DFT results

xifengite (Fe5Si3) ((0001)-plane biaxial strain: -1.2%) was studied in DFT (LDA), where its magnetic moment equals 0.92 μB/atom. Experimentally, unstrained Fe5Si3 (D8_8 (Mn5Si3 type), P63/mcm) has a saturation moment per atom of 0.606 μB (0 K).
Within HSE06@PBE, In2Ga2AlAs5 in Cm, #8 is found to have a computed smallest direct gap of 0.892 eV.
A 2D slab of As2Se3 (+2.4% in-plane uniaxial strain perpendicular to the shortest lattice vector) was studied in PBE0@PBE, where its computed band gap equals 1.80 eV.
4H-SiC in P63mc, #186 (initial space group P63mc) was studied in GFN1-xTB (tight binding), where its computed smallest direct gap equals 3.118 eV. In the lab, SiC (cubic, F-43m) shows a smallest direct gap of 6.0 eV (300 K).
Within DFT-PBEsol, CrMoC in I-4m2, #119 is found to have a volume of 10.9 Å³/atom.
Cd3ZnTe4 in Pm, #6 was studied in PET-MAD-S 1.6 (machine-learned potential), where its lowest optical phonon at the zone centre (negative if imaginary) equals 25.03 cm⁻¹.
Li2AgP in Cmcm, #63 was studied in DFT-PBE (remark: doubtful: the gap is so narrow that the bands may be crossed or inverted), where its computed band gap equals 0.06 eV.
Within DFT-r2SCAN, Li2Ca in Fd-3m, #227 is found to have a volume of 28.6 Å³/atom. In the lab, it shows a volume of 28.94 Å³/atom (diffraction).
Within PET-OMat-S (machine-learned potential), TaC in P63/mmc, #194 is found to have a volume of 13.2 Å³/atom. Experiment gives TaC (Fm-3m) a volume of 11.04 Å³/atom (diffraction).
Within DFT-HSE06, CsCdI2Br in Fmmm, #69 (remark: doubtful: it includes the strain energy of another functional's geometry) is found to have an energy relative to the Pmmm order of 18.99 meV/atom.
TiVO4 in P21/m, #11 was studied in DFT-PBE (remark: doubtful: the gap is so narrow that the bands may be inverted), where its electron effective mass equals 1.50 m_e.
Within DFT-PBEsol, Sr2InTaO6 in C2/m, #12 is found to have a volume of 13.4 Å³/atom. In experiments on Sr2InTaO6 (C2/m), the volume is 13.61 Å³/atom (diffraction).
Within GFN1-xTB (tight binding), In3Ga2P5 in R3m is found to have an elastic constant C44 of 27.41 GPa.
Ni5Ga3Ge2 in Cmcm, #63 was studied in DFT-PBE, where its largest spin moment on one atom equals 0.000 μB.
Cs2Cu2Br5I in Fmm2, #42 (lattice parameters set to Cs2Au2Br5I values) was studied in DFT-PBE, where its electron effective mass equals 1.01 m_e.
Within DFT-PBEsol, Pb2ZrTiO6 in Amm2 (remark: doubtful) is found to have an electron effective mass of 0.46 m_e.